Calculated properties

DFT-PBEsol gives WMoB4 in R-3m (-1.5% biaxial strain in the (10-10) plane) an atomic volume of 8.8 Å3/atom.
DFT (LDA) predicts that tin monoxide in Pmn2_1 (-2% (010) biaxial strain) has an atomic volume of 17.2 Å3/atom. As measured, unstrained SnO (P4/nmm) has a volume of 18.13 Å³/atom (296 K, diffraction).